According to HSE06+D3(BJ), neutral Va_Cl (site 1 of 3) in tantalum tetrachloride (TaCl4) (C2/m, No. 12) (simulation box of 40 atoms) has a calculated E_gap (HOMO-LUMO) of 1.069 eV, a total spin magnetic moment of the cell of 1 μB and a largest single-site spin moment (m_max) of 0.254 μB. At the r2SCAN level, Cl_Se (site 3 of 3) in a sheet of In4Se3S (1 out of 12) (remark: doubtful) shows a substitution energy of 0.6 eV. At the HSE06 level, a (11-20)-oriented slab of lithium bromide (LiBr) (≈8 Å thick, Br → F substitution at the outermost Br sites) shows a conduction band minimum below the vacuum level of 1.2 eV. At the PBEsol level, Mg7In2 (P-31m, No. 162) shows a volume per atom of 23 Å³/atom. According to r2SCAN, C substituting for N in MgTaN2 (I41/amd) (1 in 16) has a lattice constant a of 4.303 Å, a c-axis length of 8.857 Å, an average nearest-neighbor distance at the 6-coordinate dopant site of 2.149 Å and a change in cell volume per atom of 0.854 %. According to MS-B86bl, a neutral W vacancy in WCl4 (C2/m) (40-atom cell) (remark: doubtful) has a total spin magnetic moment of the cell of 0.323 μB and a largest single-site spin moment (m_max) of 0.081 μB. According to vdW-DF2, a (1 1 0) slab of TiMn2Sb (Fm-3m, No. 225) (slab thickness = 8.5 Å) (remark: doubtful) has an E_vac − E_F of 4.0 eV. According to PBEsol, a (1 0 0) slab of Mg2In5Bi (Pbam, No. 55) (slab thickness = 6.8 Å) has a calculated band gap E_g of 0.0 eV. According to MACE-MPA-0+D3(BJ) (machine-learned potential), Mg2Zn3S4Te (R3m) has a min. optical phonon freq. at Γ (imag. as negative) of 12.03 cm^-1. At the r2SCAN+D3(BJ)-ATM level, a freestanding sheet of ZrV2Te6 shows an E_vac − E_F of 5.3 eV. At the PBEsol level, VTaCSi (P-3m1, No. 164) shows a density of states within about 0.4 eV of the Fermi energy of 0.456 states/eV per atom. According to PBEsol, Zr2CoPt (Pmc2_1, No. 26) has a density of states within about 0.4 eV of the Fermi energy of 0.786 states/eV per atom, a Hill-averaged shear modulus G_H of 42.73 GPa, an E_VRH of 118.1 GPa, a ν_H of 0.382, a polycrystalline longitudinal sound velocity of 4.617 km s⁻¹ and a transverse elastic wave velocity in the polycrystal of 2.019 km s⁻¹. At the r2SCAN level, NbVO5 (P2_1/m, No. 11) shows a volume per atom of 13 Å³/atom. At the HSE06+D3 level, a freestanding sheet of WMoS3Se (P2/m, No. 10) (2L) shows an ionization potential (IP) of 6.1 eV. At the r2SCAN+rVV10 level, neutral As_i in ZnMnAsO (P4mm, No. 99) (32-site supercell, all Δμ = 0 relative to the elemental phases) (remark: doubtful) shows a defect formation energy of 0.9 eV. At the PBEsol level, Ba2SrIn2As4 (C2/m, No. 12) shows a ΔE_f of -0.9 eV atom⁻¹. According to HSEsol, the (010) surface of GeO2 (Pna21) (10.8 Å film) (remark: doubtful: it includes the strain energy of another functional's geometry) has a surface energy per unit area of 1.6 J/m2. At the PBEsol level, a (0 1 0) slab of Ag2Al (Cm, No. 8) (slab thickness = 5.8 Å) shows a surface energy per unit area of 1.1 J/m2. At the r2SCAN level, neutral Pt_Zn in ScPt2Zn (I4/mmm, No. 139) (simulation box of 32 atoms) shows a density of states within about 0.4 eV of the Fermi energy of 0.281 states/eV per atom. According to optPBE-vdW, Se substituting for O (3-fold site) in MgNi4O8 (R-3m) (1 in 16) (remark: not the ground state) has a total spin magnetic moment of the cell of 3.942 μB and a largest single-site spin moment (m_max) of 1.553 μB. At the PET-OMat-S (machine-learned potential) level, a (1 0 0) slab of Ag5Al3 (C2/m, No. 12) (slab thickness = 9.2 Å) shows a surface energy per unit area of 0.7 J/m2. At the r2SCAN level, a (1 0 0) slab of RbCuO2 (C2/c, No. 15) (slab thickness = 15.9 Å) shows an average nearest-neighbor distance ⟨d_NN⟩ of 2.071 Å, a film thickness t from the outermost nuclear positions of 14.84 Å and a shortest interatomic distance of 1.816 Å. At the N12 level, Ti substituting for In in Ra2CuInO4 (P4/mmm) (1 in 4) shows a calculated largest energy gap near the Fermi level of 1.563 eV and a calculated E_gap (HOMO-LUMO) of 0.000 eV. At the r2SCAN level, Ti4MoIr5 (P4/mmm, No. 123) shows a ΔE_f of -0.8 eV atom⁻¹. According to r2SCAN, Se_F in K2TlGaF6 (R-3, No. 148) (1 out of 18) has a ⟨d_NN⟩ at the dopant site of 2.598 Å and a change in cell volume per atom of 3.070 %. According to PBEsol, NiAs-type cobalt monoantimonide has a volume per atom of 16 Å³/atom. Experimentally, CoSb (P63/mmc) has a volume of 17.03 Å³/atom (diffraction). According to PBEsol+SOC, a freestanding sheet of MnSnSe4 (C2/m, No. 12) (1 layer thick) has a calculated band gap E_g of 0.0 eV. At the PBEsol level, neutral Va_O (site 2 of 8) in Mg3In2SnO8 (Cm, No. 8) (28-site supercell, all Δμ = 0 relative to the elemental phases) shows a defect formation energy of 4.3 eV. At the vdW-DF3-opt1 level, a (0 0 1) slab of ScNi8P2 (C2/m, No. 12) (slab thickness = 20.2 Å) shows a calculated band gap E_g of 0.0 eV. At the r2SCAN+D3(BJ) level, Bi2S2Te (R-3m, No. 166) shows a ΔE_f of -0.4 eV atom⁻¹. According to HSE06, a (10-10)-oriented slab of Mg2Eu (≈11 Å thick, Eu → Sr substitution at the outermost Eu sites) has a calculated band gap E_g of 0.0 eV. According to rVV10+SOC, 2H-TaS2 (P63/mmc) has a density of states within about 0.4 eV of the Fermi energy of 0.636 states/eV per atom.